Calculated properties

Task: estimate the GGA-PBE result for LiGeSi (R3m, no. 160).
Answer: density of electronic states g(E) within roughly 0.2 eV on either side of the Fermi level 0.288 states/eV per atom and ⟨v$_{F}$⟩ 7.532 10⁵ m/s

Task: estimate the PBE+U result for Ba$_{2}$EuGd$_{4}$O$_{9}$ (R3, no. 146).
Answer: max. atomic spin moment m$_{s}$ 6.850 Bohr magnetons

Task: estimate the GGA-PBE result for HfAgGa$_{2}$ (P4/mmm, no. 123) ((001) in-plane biaxial strain of +3%) (remark: doubtful).
Answer: density of electronic states g(E) within roughly 0.2 eV on either side of the Fermi level 0.360 states/eV per atom and elastic strain energy 12.77 meV atom⁻¹

Q: What does GGA-PBE give for BaSrHfTiO6 (F-43m) (+2.4% biaxial strain in the (110) plane)?
A: The average volume per atom is 14.0 Å³ per atom.

Task: estimate the GGA-PBE result for BaCaCd2O4 (P4/mmm).
Answer: heat of formation -1.68 eV per atom

Task: estimate the r2SCAN+rVV10 result for Pb$_{2}$Sc$_{2}$Te$_{5}$ (Cm, no. 8) (remark: doubtful: it includes the strain energy of another functional's geometry).
Answer: heat of formation -0.93 eV per atom

Task: estimate the rVV10 result for TlF (Fm-3m).
Answer: calculated direct band gap 1.914 eV

Task: estimate the GGA-PBEsol result for WMo$_{2}$N$_{3}$ (P$\bar{6}$m2, no. 187) ((11$\bar{2}$0) in-plane biaxial strain of -2%).
Answer: average volume per atom 9.6 Å³ per atom

Task: estimate the GGA-PBEsol result for CdSnHg$_{2}$Se$_{4}$ (Pmmm, no. 47) ((001) in-plane biaxial strain of -1.5%).
Answer: average volume per atom 23.1 Å³ per atom

As measured, CrTe (B8_1 (NiAs type), P63/mmc) has a saturation moment per atom of 1.23 μB (given as 2S).
Q: What does GGA-PBE give for NiAs-type CrTe (P63/mmc) (spins alternating (10-10) planes)?
A: The total magnetic moment per atom is 0.00 μB per atom.

Task: estimate the GGA-PBEsol result for TiMoN$_{2}$O$_{2}$ (C2/m, no. 12) (remark: doubtful).
Answer: hole conductivity effective mass (directional harmonic mean) 1.783 mₑ

Task: estimate the SevenNet-l3i5 (machine-learned potential) result for SnSi$_{3}$O$_{8}$ (Immm, no. 71).
Answer: shear modulus (VRH average) 136.1 GPa and modulus of elasticity (Hill average) 340.8 GPa

Task: estimate the PBE+D3(BJ) result for PtSSe (P3m1, no. 156) (+1% strain applied along the [1$\bar{1}$00] axis).
Answer: density of electronic states g(E) within roughly 0.4 eV on either side of the Fermi level 0.211 states/eV per atom, elastic strain energy 0.837 meV atom⁻¹ and uniaxial normal stress (compression negative) 1.502 GPa

Q: What does GGA-PBE give for CoFe$_{3}$ (C2/m, no. 12)?
A: The average volume per atom is 10.6 Å³ per atom.

Task: estimate the RPBE result for Heusler FeCo$_{2}$In (Fm$\bar{3}$m, no. 225) (+2% strain applied along the [111] axis) (remark: doubtful).
Answer: density of electronic states g(E) within roughly 0.2 eV on either side of the Fermi level 0.347 states/eV per atom and near-E$_{F}$ spin polarization 17.69 %

Task: estimate the GGA-PBE result for Nb$_{4}$AlC$_{3}$ MAX phase.
Answer: heat of formation -0.63 eV per atom

Q: What does r²SCAN give for Cd$_{5}$Se$_{4}$Te (I$\bar{4}$m2, no. 119)?
A: The effective mass of electrons is 0.09 mₑ.

Q: What does GGA-PBEsol give for FeNiB2 (P21/c)?
A: The heat of formation is -0.41 eV per atom.

Q: What does r2SCAN+rVV10 give for PbAs$_{2}$O$_{6}$ (P$\bar{3}$1m, no. 162)?
A: The single-crystal elastic constant C33 is 160.6 GPa, the single-crystal elastic constant C44 is 50.13 GPa, the isotropic Poisson ratio (VRH) is 0.297, the polycrystalline longitudinal sound velocity is 5.765 km/s, the transverse sound velocity v$_{t}$ of the polycrystalline aggregate is 3.099 km/s and the elastic Debye temperature θ$_{D}$ is 442.7 K.

In experiments on FePt (P4/mmm), the volume is 13.70 Å³/atom (diffraction).
Q: What does PET-OMat-S (machine-learned potential) give for FePt (R$\bar{3}$m, no. 166)?
A: The average volume per atom is 14.1 Å³ per atom.

Q: What does GGA-PBE give for ScTaO$_{4}$ (P$\bar{4}$m2, no. 115) (remark: without LO-TO splitting)?
A: The ω$_{max}$(Γ) is 663 cm⁻¹.

Q: What does SevenNet-l3i5 (machine-learned potential) give for TiNbGa$_{2}$ (Pmmm, no. 47) ((001) in-plane biaxial strain of -0.75%)?
A: The elastic strain energy is 0.845 meV atom⁻¹ and the ⟨σ$_{∥}$⟩ (tension positive) is -1.120 GPa.

Q: What does PET-OMat-S (machine-learned potential) give for Ca₂AsBr (P-6m2)?
A: The bulk elastic modulus is 31 GPa.

Task: estimate the r²SCAN result for Sr$_{3}$HfZr$_{2}$O$_{9}$ (Cmmm, no. 65).
Answer: density ρ 6.008 g cm⁻³, mean nearest-neighbor separation 2.226 Å, lattice parameter a 5.849 Å, cell length b 17.55 Å, length of lattice vector c 4.135 Å and average nearest-neighbor distance at the 6-coordinate Zr site 2.074 Å